Calculated properties

Crystal, Space group, System, lab value, Functional, Remark, Computed band gap [eV]
MoPtO4, I4_1md, on the lattice of MnPtO4, -, HSE06, doubtful, 0.73
In7PAs6, R3m, -2% uniaxial strain along [11-20], -, PBEsol, -, 0.00
zinc-blende CdSe, F-43m, +1% biaxial strain in the (110) plane, "unstrained CdSe (sphalerite, F-43m): band gap = 1.7 eV (300 K, direct)", PBE0, -, 1.80
Y2PbSnO6, R-3, on the lattice of La2PbSnO6, -, GW (G0W0@PBEsol), -, 3.94
RbLi2O3, Imm2, -, -, DSH, -, 6.30
VMo3N4, P-3m1, -, -, HSE06, -, 0.00
AgAlO2, P63/mmc, -0.75% biaxial strain in the (11-20) plane, unstrained AgAlO2 (Pna21): band gap = 2.95 eV (powder), r2SCAN+D3(BJ), -, 2.01
Ga2SiS, I-42d, -, -, r2SCAN+D4, -, 1.70